Calculated properties

Crystal, Space group, Method, Cell volume per atom [Å^3/atom], observed
K₂InVBr₆ (potassium indium vanadium bromide), "P1̄, triclinic", r²SCAN+U+rVV10, 32.1, -
K2SrI2Cl2, I4/mmm, r²SCAN+rVV10, 39.6, -
C24H30Cl2N6Pd, P-1, r²SCAN+rVV10, 9.6, -
K₃Pr₂YS₆ (potassium praseodymium yttrium sulfide), "C2/m, monoclinic", r²SCAN+rVV10, 27.1, -
Mg₆PtAg intermetallic, "R3̄m, rhombohedral", r²SCAN, 18.4, -
Pr₂H₄S, "R3̄m, rhombohedral", r²SCAN, 14.0, -
Ru₂YCP, "Cmcm, orthorhombic", r²SCAN, 14.6, -
Ba2Sb3, P21/c, r²SCAN+rVV10, 37.4, -
Tl₃V₂Br₉ (thallium vanadium bromide), "P6₃/mmc, hexagonal", r²SCAN+U+rVV10, 29.5, -
C₁₂H₁₈N₆O, "C2/c, monoclinic", r²SCAN+rVV10, 8.6, -
YScMg₂Au₄ intermetallic, "R3̄m, rhombohedral", r²SCAN, 19.5, -
AgIn₂Te₄ (silver indium telluride), "I4̄, tetragonal", r²SCAN+rVV10, 33.4, -
CaSrGe₂N₄, "I4̄, tetragonal", r²SCAN, 13.8, -
MoW₃Te₆Se₂, "P6̄m2, hexagonal", r²SCAN+rVV10, 24.3, -
NaBeCrSe₃ (sodium beryllium chromium selenide), "Cmcm, orthorhombic", r²SCAN, 20.2, -
C17H15N5O2, P1, r²SCAN+rVV10, 9.1, "volume = 9.47 Å³/atom (120 K, diffraction)"